DFT results

Cu2InGaSe2S2 in Fmm2; HSE06; theoretical min. direct gap: 1.090 eV; vs observed: Cu2InGaSe2S2 (alloy, I-42d): band gap = 1.56 eV (nanostructure, 295 K, optical absorption)
GaAl3PAs3 in Cm; LDA+SOC; theoretical min. direct gap: 1.343 eV
cadmium zinc sulfide (CdZnS2) in R3m; SG4; theoretical min. direct gap: 1.287 eV
Ga4CN2O in I-42m, lattice parameters set to Al4CN2O values; HSE12s; theoretical min. direct gap: 3.668 eV
NOCl in P21/c, at 6 GPa; HSE12; theoretical min. direct gap: 2.913 eV
titanium tin sulfide (Ti2Sn3S10) in P-3m1; HSE06+D3(BJ); theoretical min. direct gap: 1.340 eV; hole conductivity effective mass (directional harmonic mean): 0.838 m0; shear modulus (VRH average): 30.52 GPa; polycrystalline Young's modulus (Hill): 74.93 GPa; elastic stiffness coefficient c11: 155.8 GPa; elastic stiffness coefficient c12: 36.28 GPa
SnO2 in I4/m, on the lattice of PbO2; r2SCAN+rVV10; theoretical min. direct gap: 1.747 eV; vs observed: SnO2 (P42/mnm): band gap = 3.5 eV (n-type electrode)
zirconium titanium oxide (ZrTiO4) in I41md; HSE06; theoretical min. direct gap: 4.095 eV; vs observed: ZrTiO4 (alloy, Pbcn): band gap = 3.65 eV (diffuse reflectance at room temperature)